| Crystal | Symmetry | System | experiment | Theory | Remark | Result |
|---|---|---|---|---|---|---|
| orthorhombic AlGaPSb | Pmm2, orthorhombic | - | - | DFT-PBEsol | doubtful: the gap is so narrow that the bands may be inverted | hole mass (harmonic mean over directions) 0.151 m_e |
| SrAgTeF | P4/nmm | on the lattice of BaAgTeF | - | DFT (LDA) | - | hole mass (harmonic mean over directions) 0.396 m_e |
| K3Sb | P63/mmc | - | - | TASK | doubtful | hole mass (harmonic mean over directions) 2.257 m_e |
| zincblende GaP | F4̄3m, cubic | lattice fixed to that of AlP | unstrained GaP (F-43m): hole mass 0.5 m_e (mean value) | SCAN | - | hole mass (harmonic mean over directions) 0.215 m_e |
| tetragonal Al₃GaN₄ | I4̄2m, tetragonal | biaxially strained by -3% in the (100) plane | - | AM05 | doubtful | hole mass (harmonic mean over directions) 0.643 m_e |
| rock-salt MgS | Fm-3m | -1% biaxial strain in the (001) plane | - | PBE+D3(BJ) | - | hole mass (harmonic mean over directions) 0.508 m_e; energy relative to the unstrained cell 2.130 meV/atom; mean in-plane stress, positive in tension -1.998 GPa |
| B1 BrK | - | - | - | DFT (LDA) | - | hole mass (harmonic mean over directions) 1.182 m_e |
| bromellite (BeO) | - | under 6 GPa pressure | - | TASK | - | hole mass (harmonic mean over directions) 1.073 m_e |
| hexagonal Na₃Sb | - | biaxially strained by +1% in the (0001) plane | - | PBE+D3(BJ) | - | hole mass (harmonic mean over directions) 0.193 m_e |
| trigonal As₂O₆Pb | P3̄1m, trigonal | lattice fixed to that of PbSb₂O₆ | - | DFT (r2SCAN) | - | hole mass (harmonic mean over directions) 0.739 m_e |
| rhombohedral AsCNaO | R3m, rhombohedral | - | - | DFT-PBE | doubtful: it relaxed to a cell whose proportions differ from the given one's by over 8% | hole mass (harmonic mean over directions) 1.593 m_e |
| CuAu-type GaInP₂ | - | biaxially strained by +1% in the (001) plane | - | rSCAN | - | hole mass (harmonic mean over directions) 0.194 m_e; energy relative to the unstrained cell 1.721 meV/atom; mean in-plane stress, positive in tension 1.161 GPa |
| hexagonal NaNbS₂ | P6₃/mmc, hexagonal | -1.5% [0001] uniaxial strain, lateral dimensions fixed | - | optB88-vdW | - | hole mass (harmonic mean over directions) 0.633 m_e |
| rhombohedral In₂N₄ScY | R3m, rhombohedral | - | - | DFT-PBEsol | - | hole mass (harmonic mean over directions) 0.413 m_e; shear modulus (Hill average) 107.7 GPa; Young's modulus (Hill average) 270.2 GPa; elastic constant C11 348.6 GPa; elastic constant C12 111.1 GPa |
| BeZnSeTe | P3m1 | - | - | DFT-PBE | - | hole mass (harmonic mean over directions) 0.333 m_e |
| tetragonal AlGaP₂ | P4̄m2, tetragonal | - | - | DFT-PBE | - | hole mass (harmonic mean over directions) 0.286 m_e |
| tetragonal InSe₂Tl | - | - | C11 42.11 GPa (single crystal, ultrasonic pulse-echo overlap), C12 12.59 GPa (single crystal, ultrasonic pulse-echo overlap) | DFT-PBEsol | - | hole mass (harmonic mean over directions) 0.399 m_e; shear modulus (Hill average) 14.86 GPa; Young's modulus (Hill average) 38.29 GPa; elastic constant C11 46.32 GPa; elastic constant C12 17.91 GPa |
| rocksalt CaO | - | under 4 GPa pressure | CaO (Fm-3m) at ambient pressure: Young's modulus 181 GPa (polycrystal, 273 K); CaO (cubic, Fm-3m) at ambient pressure: C11 224 GPa; CaO (rock salt, Fm-3m) at ambient pressure: shear modulus 74 GPa (273 K, Hill average of single-crystal constants, ultrasonic pulse), C12 57.81 GPa (298 K, sound velocities) | DFT-PBEsol | - | hole mass (harmonic mean over directions) 0.814 m_e; shear modulus (Hill average) 86.32 GPa; Young's modulus (Hill average) 212.9 GPa; elastic constant C11 268.0 GPa; elastic constant C12 65.63 GPa |
| tetragonal I₂LiRb | P4/mmm, tetragonal | - | - | rev-vdW-DF2 | - | hole mass (harmonic mean over directions) 0.829 m_e |
| tetragonal GaN₂Y | P4̄m2, tetragonal | biaxially strained by -1% in the (001) plane | - | DFT-PBE | - | hole mass (harmonic mean over directions) 1.429 m_e; energy relative to the unstrained cell 1.338 meV/atom; mean in-plane stress, positive in tension -1.361 GPa |
| cubic F₄KRb₃ | Pm3̄m, cubic | - | - | rSCAN | doubtful | hole mass (harmonic mean over directions) 2.607 m_e |
| zincblende SeZn | - | - | hole mass 0.6 m_e (zincblende, 300 K) | PBE+SOC | - | hole mass (harmonic mean over directions) 0.198 m_e |
| NaN3 | R-3m | at 2.5 GPa | - | DFT-PBEsol | - | hole mass (harmonic mean over directions) 2.043 m_e |
| cubic Cd₃F₈Pb | Pm3̄m, cubic | - | - | DFT-PBEsol | - | hole mass (harmonic mean over directions) 2.290 m_e; shear modulus (Hill average) 26.66 GPa; Young's modulus (Hill average) 73.45 GPa; highest zone-centre vibration of the computed cell 380.8 cm⁻¹; energy of mixing from PbF2 and CdF2 in the Fm-3m structure 12.53 meV/atom; Poisson's ratio (Hill average) 0.378 |
| calcite-type BO₃Sc | R3̄c, rhombohedral | - | - | DFT (r2SCAN) | doubtful | hole mass (harmonic mean over directions) 1.763 m_e |
| cubic BN | F4̄3m, cubic | biaxially strained by +2% in the (111) plane | - | GLLB-SC | - | hole mass (harmonic mean over directions) 0.592 m_e |
| trigonal PtRb₂Si₂ | P3̄m1, trigonal | - | - | DFT (r2SCAN) | doubtful: the gap is so narrow that the bands may be inverted | hole mass (harmonic mean over directions) 0.335 m_e |
| C | Fd-3m | - | hole mass 0.75 m_e (diamond, 300 K, density-of-states) | DFT-PBE | - | hole mass (harmonic mean over directions) 0.345 m_e |
| tetragonal AlBP₂ | P4̄m2, tetragonal | lattice fixed to that of GaBP₂ | - | DFT (LDA) | - | hole mass (harmonic mean over directions) 0.318 m_e |
| tetragonal MgO₃Zn₂ | I4̄m2, tetragonal | +3% strain applied along the [001] axis | - | GLLB-SC | - | hole mass (harmonic mean over directions) 0.869 m_e |
| cubic GeHfNi | F4̄3m, cubic | - | - | DFT-PBEsol | - | hole mass (harmonic mean over directions) 0.532 m_e; shear modulus (Hill average) 90.91 GPa; Young's modulus (Hill average) 229.1 GPa; elastic constant C11 275.0 GPa; elastic constant C12 101.5 GPa |
| zincblende InP | F4̄3m, cubic | - | hole mass 0.4 m_e (298 K) | PBE+D3(BJ) | - | hole mass (harmonic mean over directions) 0.120 m_e |